K$_2$PtZn (P$\bar{3}$m1) was studied in r²SCAN+rVV10, where its calculated band gap equals 0.00 eV.

Within r²SCAN+rVV10, Fe2Se3S (P21) is found to have an energy of formation of -0.35 eV/atom.

Ru(CN)$_2$ (P4$_2$/mnm) was studied in r2SCAN, where its density equals 3.93 g/cm³, its energy above competing phases equals 399 meV/atom and its cohesive energy equals 5.83 eV/atom.

Within r2SCAN, Cs$_3$Ag$_4$Te$_3$Cl (P$\bar{6}$m2) is found to have an energy of formation of -0.76 eV/atom.

BaCaMo$_2$O$_8$ (P$\bar{3}$m1) was studied in the Bethe-Salpeter equation (on r²SCAN's bands), where its binding energy of the lowest singlet exciton by the Bethe-Salpeter equation equals 2.643 eV, its height of the first bright exciton above the lowest singlet equals 258 meV, its total oscillator strength of the first bright exciton equals 0.45 per nm³, its best-polarised oscillator strength of the first bright exciton equals 0.7 per nm³ and its height of the lowest singlet exciton above the lowest triplet equals 504.5 meV.

CsLuS$_2$ (P6$_3$/mmc) was studied in HSE06, where its calculated least direct gap equals 3.90 eV.

NaTa$_3$BS$_4$ (Pm) (NSP calculation) was studied in r2SCAN, where its energy of formation equals -1.23 eV/atom.

Within r²SCAN+rVV10, BaGeO$_2$Te (Pma2) is found to have a density of 5.08 g/cm³ and a cohesive energy of 4.83 eV/atom.

As measured, Tl3VS4 (I-43m) has a volume of 26.41 Å³/atom (diffraction). thallium vanadium sulfide (P$\bar{4}$3m) (NSP calculation) was studied in r2SCAN, where its volume equals 52.9 Å³/atom.

Within r2SCAN, Lu$_2$HfO$_5$ (C2/c) is found to have a density of 9.32 g/cm³, an energy above competing phases of 58 meV/atom and a cohesive energy of 7.45 eV/atom.

Within PBE, NdMg$_3$ (R$\bar{3}$m) (NSP calculation) is found to have a density of 3.40 g/cm³ and a states at Fermi level of 0.92 per eV per atom.

Within G0W0@r²SCAN, TlLuTeSe (P2$_1$/m) (start: r²SCAN) is found to have a least direct gap by G0W0 from r2SCAN of 2.36 eV and an excess of the least direct gap over the band gap by G0W0 from r2SCAN of 0.29 eV.

Within r2SCAN, SrB8O7N4 (P1) is found to have a volume of 10.6 Å³/atom.

Within r²SCAN+rVV10, Cs$_2$KBiBr$_6$ (I4/m) is found to have a net moment of 0.00 μB/atom.

Within r2SCAN, CuVO$_3$ (C2/m) (NSP calculation) is found to have a volume of 10.9 Å³/atom.

CsLiZn$_2$Br$_6$ (I4/mcm) was studied in r²SCAN+rVV10, where its calculated band gap equals 3.57 eV.

KMoBr$_4$ (P2/c) was studied in r²SCAN+rVV10, where its density equals 3.91 g/cm³ and its cohesive energy equals 3.25 eV/atom.

Within HSE06, K$_2$CrTe$_2$ (C2/m) is found to have a calculated least direct gap of 0.62 eV.

Within HSE06, KRuO$_3$ (R$\bar{3}$) is found to have a net moment of 0.00 μB/atom.

Within the learned potential PET-OMATPES, at its own relaxed structure and not DFT's, NaCuV$_2$O$_6$ (Immm) is found to have a volume, as a learned potential alone relaxes it of 9.57 Å³ per atom, a formation energy, as a learned potential alone relaxes it of -2.120 eV per atom and an energy above rivals, as a learned potential alone relaxes it of 49 meV per atom.

Within r²SCAN+U, VW$_2$O$_6$ (P4$_2$/mnm) is found to have a net moment of 0.56 μB/atom.

Measurements on CsSb (P212121) find a volume of 46.16 Å³/atom (diffraction). α-cesium monoantimonide was studied in PBE, where its volume equals 49.9 Å³/atom.

Within r²SCANh, LaBe$_2$H$_7$ (P4$_1$2$_1$2) is found to have a net moment of 0.00 μB/atom.

Tl2PdI5Cl (Pc) was studied in HSE06, where its calculated band gap equals 0.77 eV.